First-principles data

With rigid-ion Morse (force field), we obtain for the (100) face of Sr2ZrTiO6 (space group I4/m) (11.1 Å thick film) a surface energy of 1.73 J m⁻².
With GGA-PBE, we obtain for a substitutional Fe impurity at the Ti site (Fe_Ti) in BST50 (BaSrTi2O6) (space group I4mm) (1 out of 6) (remark: doubtful: the moment doesn't fit the electron count, so bands are partly filled on this k-mesh) a total spin magnetic moment of the cell of 3.874 Bohr magnetons and a max. atomic spin moment ms of 3.146 Bohr magnetons.
With revPBE, we obtain for the (010) face of Nb2WVO8 (space group Cmm2) (3.4 Å thick film) (remark: not the ground state) a computed bandgap of 0.00 eV.
With r²SCAN+rVV10, we obtain for a free-standing 2D crystal of Bi2Sb2Se3Te3 (space group Pm) (layer number N = 1) a computed bandgap of 0.63 eV.
Calculations on the (001) face of rock salt magnesium selenide (16.3 Å thick film) with r²SCAN yield a mean nearest-neighbour distance of 2.689 Å, an extent of the slab's atomic coordinates along the surface normal of 13.86 Å and a shortest nearest-neighbor distance of 2.613 Å.
With WC, we obtain for zinc blende SiSn a computed bandgap of 0.29 eV.
Calculations on a free-standing 2D crystal of tantalum disulfide (TaS2) with GGA-PBE yield a density of states N(E) averaged over approximately EF ± 0.4 eV of 0.436 states/eV per atom.
Calculations on Mo2SeTe3 (space group Pm) with MS2 yield a density of states N(E) averaged over approximately EF ± 0.4 eV of 0.311 states/eV per atom.
Calculations on the (110) face of IrCuAl2 (space group Cmme) (6.5 Å thick film) with PBE+rVV10L (remark: doubtful: it includes the strain energy of another functional's geometry) yield a surface energy of 1.87 J m⁻².
With r²SCAN, we obtain for GePb2 (space group I-4m2) (remark: doubtful: it includes the strain energy of another functional's geometry) a ΔHf of 0.23 eV per atom.
Experiment gives SiO2 (P3221) a volume of 12.55 Å³/atom (diffraction). With GGA-PBEsol, we obtain for α-quartz SiO2 (space group P3221) a volume per atom of 12.9 Å^3/atom.
Calculations on a substitutional Se impurity at the Cl site (Se_Cl) in matlockite-type SrFCl (space group P4/nmm) (1 out of 8) with GGA-PBEsol yield a total spin magnetic moment of the cell of 1 Bohr magnetons and a max. atomic spin moment ms of 0.342 Bohr magnetons.
With PET-OMat-S+D3(BJ) (machine-learned potential), we obtain for Sn2GeSe6 (space group C2/m) (remark: without LO-TO splitting) a highest-frequency Γ mode without LO–TO splitting of 252 1/cm.
With GGA-PBEsol, we obtain for CrMnAs2 (space group Pmc21) a net magnetization of 0.75 μB/atom.
Calculations on neutral interstitial vanadium in Sr3VRuO7 (space group I4mm) (24-atom supercell, referenced to the pure elements) with GGA-PBE yield a ΔEf of 4.08 eV.
Calculations on the (100) face of boron thiophosphate (BPS4) (space group I-4) (5.3 Å thick film) with PW91 yield an E_vac − E_VBM of 5.93 eV.